Computed values

With r²SCAN+rVV10, we obtain for Ga2S in #194 a cell volume per atom of 18.4 Å3/atom. Calculations on BiTiVO6 in #18 with r2SCAN yield a modulus of rigidity (G) of 42 GPa and a tensile modulus of 111 GPa. With r2SCAN, we obtain for Ti3AlN in #63 a total magnetic moment per atom of 0.00 μB/atom. Calculations on VCr3B8 in #6 (spin-orbit: if heavy) with r2SCAN yield a 300 K resistivity of 8-nm-wide square nanowires from r2SCAN, corrected for spin-orbit interaction where applicable of 14.2 μΩ cm. Calculations on TiNb4MoSn2 in #115 with phonons alone in r²SCAN, at 300 K yield a r2SCAN electron mean free path at 300 K of 0.8 nm. With r²SCAN+rVV10, we obtain for Bi2O2(TeO3) in #1 a mass density of 8.00 g/cm³, an energy relative to competing phases of 10 meV per atom and an atomisation energy per atom of 4.05 eV/atom. As measured, Bi2O2(TeO3) (smirnite, Aem2) has a density of 7.78 g/cm³ (specific gravity). Calculations on LuSc2Pt3 in Cmmm with Meep, on r²SCAN yield an image contrast of the mask's dense lines of 92.7 % and a mask-induced best-focus difference between two pitches of 8.4 nm. With HSE06, we obtain for Zn8Si18O41(BO3)2 in #5 a calculated energy band gap of 5.80 eV. With r2SCAN, we obtain for Ga4BiSb3 in Pmn21 a mass density of 5.99 g/cm³, an energy relative to competing phases of 16 meV per atom, an atomisation energy per atom of 2.83 eV/atom and a Fermi-level density of states of 0.00 per eV per atom. With Boltzmann equation in r²SCAN, we obtain for TiSn2O6 in #136 (temperature: 300) an orientation-averaged phonon thermal conductivity at 300 K from r²SCAN Boltzmann transport calculations of 18.78 W/(m·K), a smallest principal value of the lattice thermal conductivity tensor at 300 K calculated with the r²SCAN functional of 17.6 W/(m·K), a ratio of maximum to minimum directional lattice thermal conductivity at 300 K from the Boltzmann transport equation with the r2SCAN functional of 1.20, an average phonon broadening relative to mode frequency at 300 K from the BTE with the r2SCAN functional of 1.40 % and a relative coherence contribution to the lattice thermal conductivity at 300 K (BTE, r2SCAN) of 3.00 %. Calculations on Sm2Au9Al3 in C2/c with the Hubbard-I limit (on PBEsol, with multiplets scaled to measurement) yield a f-ion valence in the Hubbard-I approximation of 3 and a VB → f electron transfer energy in the Hubbard-I limit of 0.9 eV. Calculations on LiCdBS3(010) surface in #9 with r²SCAN+rVV10 yield a γ_surf of 0.61 J/m2.